{"formula": "CaPb₂Br₆", "sg": "#166", "xc": "r2SCAN0", "computed direct gap Eg,dir [eV]": 4.457}
{"formula": "Mn₂CuGe", "sg": "#123", "case": "spins parallel", "xc": "AM05", "net magnetization [μB per atom]": 1.25}
{"formula": "As₂SeS₂O₂", "sg": "#15", "xc": "r2SCAN-L", "electron effective mass [m_e]": 1.23}
{"formula": "Mo₃MnSn₂C₂", "sg": "#156", "case": "on the lattice of Mo3MnGa2C2", "xc": "BEEF-vdW", "density of states within about 0.2 eV of the Fermi energy [states/eV per atom]": 0.586, "spin polarization P close to the Fermi level [%]": -16.72, "largest single-site spin moment (m_max) [Bohr magnetons]": 1.331}
{"formula": "Y₃Ni₂MnAl₃", "sg": "#189", "case": "spins parallel", "xc": "PBEsol", "volume per atom [Å3/atom]": 18.0}
{"formula": "Ta₂RuPt", "sg": "#65", "case": "on the lattice of V2RuPt", "xc": "r2SCAN", "density of states within about 0.4 eV of the Fermi energy [states/eV per atom]": 0.478}
{"formula": "Si₂GeC₃", "sg": "#8", "case": "+1.6% biaxial strain in the (100) plane", "xc": "PBEsol", "remark": "doubtful", "electron effective mass [m_e]": 0.39}
{"formula": "B1 cadmium oxide", "case": "+2% biaxial strain in the (001) plane, other dimensions held", "xc": "PET-MAD-S 1.6 (machine-learned potential)", "energy difference ΔE with respect to the unstrained lattice [meV atom⁻¹]": 10.04, "⟨σ∥⟩ (tension positive) [GPa]": 5.814}
{"formula": "CoPt", "sg": "#164", "case": "-0.5% biaxial strain in the (0001) plane", "expt.": "unstrained CoPt (P4/mmm): volume 13.34 Å³/atom (diffraction)", "xc": "EAM (force field)", "volume per atom [Å3/atom]": 13.0}
{"formula": "D03-ordered triiron aluminide", "case": "-2% biaxial strain in the (111) plane", "xc": "SCAN+rVV10", "remark": "doubtful", "energy difference ΔE with respect to the unstrained lattice [meV atom⁻¹]": 8.102, "⟨σ∥⟩ (tension positive) [GPa]": -7.305}
{"formula": "Cs₃PoF", "sg": "#221", "xc": "PBEsol", "remark": "without LO-TO splitting", "ω_max(Γ) [cm-1]": 150}
{"formula": "C2H12Ga2N2", "sg": "P21/c", "case": "at 0.5 GPa", "xc": "r2SCAN+D4", "remark": "doubtful", "hole effective mass (harmonic mean over directions) [m_e]": 2.160}
{"formula": "ScPd₅Ge₂", "sg": "#71", "xc": "PET-OMat-S (machine-learned potential)", "K0 [GPa]": 128}
{"formula": "LiHSe (lithium hydrogen selenide)", "sg": "#26", "xc": "PET-OMAD-S+D3(BJ) (machine-learned potential)", "volume per atom [Å3/atom]": 16.2}
{"formula": "B1 yttrium nitride", "case": "+1.6% biaxial strain in the (110) plane, other dimensions held", "xc": "SOGGA", "min. optical phonon freq. at Γ (imag. as negative) [cm-1]": 140.1}
{"formula": "LiSn₂Cl₅", "sg": "#1", "case": "+2% biaxial strain in the (001) plane", "xc": "HSE06", "computed bandgap energy [eV]": 3.25}